## Sr2Ti2P2OF2 (I4/mmm)
DFT-r2SCAN results
formation energy: -2.7 eV per atom

## PdCuIn2 (P-6m2)
DFT-PBEsol results
formation energy: -0.1 eV per atom

## InTi2C (R-3m)
MS0 results
remark: doubtful: it includes the strain energy of another functional's geometry
formation energy: -0.7 eV per atom

## BaSrZn2 (R3m)
DFT-r2SCAN results
formation energy: -0.2 eV per atom

## BaSrIr2Rh4In8 (P2/m)
mBEEF results
remark: doubtful: it includes the strain energy of another functional's geometry
formation energy: -0.4 eV per atom

## Sc6TeSe4 (C2/m)
MACE-MPA-0 (machine-learned potential) results
formation energy: -1.3 eV per atom

## MgLi2SiSe4 (I-42m)
OFR2 results
formation energy: -1.0 eV per atom

## Sr4ZnO5 (I4)
MACE-MPA-0 (machine-learned potential) results
formation energy: -2.5 eV per atom

## Cu4Zn5 (I4/mmm)
MS1 results
remark: doubtful: it includes the strain energy of another functional's geometry
formation energy: -0.1 eV per atom

## Ga8In4AsPSb10 (Cm)
PET-OMAD-S (machine-learned potential) results
formation energy: -0.1 eV per atom

## NbNi3 (P63/mmc)
SOGGA11 results
formation energy: -0.3 eV per atom
observed: NbNi3 (Pmmn): formation enthalpy = -127.2 kJ/mol (powder, calorimetry)

## Sc2Ti2BiSb (Cmmm)
SG4 results
formation energy: -0.6 eV per atom

## CoNi2 (P-3m1)
MACE-MPA-0 (machine-learned potential) results
formation energy: 0.0 eV per atom

## LiZrRhSi (F-43m)
r2SCAN-L results
formation energy: -0.7 eV per atom

## C12H18Cd2Cl4N6Te2 (P-1)
r2SCAN+D4 results
remark: doubtful: it includes the strain energy of another functional's geometry
formation energy: -0.2 eV per atom

## Ca3TiAl2O9 (P-3m1)
optB88-vdW results
remark: doubtful: it includes the strain energy of another functional's geometry
formation energy: -3.2 eV per atom

## MgScCuZn (P-43m)
DFT-HSE06 results
remark: doubtful: it includes the strain energy of another functional's geometry
formation energy: -0.2 eV per atom

## LiBSe2 (I-42d)
RPA@r2SCAN results
formation energy: -0.7 eV per atom

## C22H15I2O6P (P1)
DFT (LDA) results
remark: doubtful: it includes the strain energy of another functional's geometry
formation energy: -0.3 eV per atom

## KCdCO3F (P-6m2)
PBEsol+D3(BJ) results
formation energy: -1.9 eV per atom

## VCu3 (Pmmn)
DFT-HSE06 results
formation energy: 0.3 eV per atom

## Cd3Pb4S3Se4 (R3m)
MACE-MPA-0 (machine-learned potential) results
formation energy: -0.5 eV per atom

## AuPF6 (C2/c)
SevenNet-0 (machine-learned potential) results
remark: doubtful: it relaxed to a cell whose proportions differ from the given one's by over 8%
formation energy: -2.0 eV per atom

## In4NP2Sb (P3m1), P3m1 chemical order, 10% hetero-pairs
MACE-MPA-0 (machine-learned potential) results
formation energy: 0.0 eV per atom

## H2Zn2O3 (P-3m1)
DFT (LDA) results
formation energy: -1.5 eV per atom

## ZnAl2SiN4 (Pm)
MACE-MPA-0+D3(BJ) (machine-learned potential) results
formation energy: -1.2 eV per atom

## TeAsI (C2/m)
vdW-DF results
formation energy: -0.3 eV per atom

## TiV3Co4Ge4 (Pm)
DFT-PBEsol results
formation energy: -0.5 eV per atom

## TiMo2TaTe8 (Pmm2)
rev-vdW-DF2 results
formation energy: -0.3 eV per atom

## Rh4Co5 (I4/mmm)
PET-OMat-S (machine-learned potential) results
formation energy: 0.1 eV per atom

## HfZrTi6Ge4 (Amm2)
DFT-PBEsol results
formation energy: -0.7 eV per atom

## MgIrSn2 (Cmcm)
DFT-HSE06 results
remark: doubtful: it includes the strain energy of another functional's geometry
formation energy: -0.4 eV per atom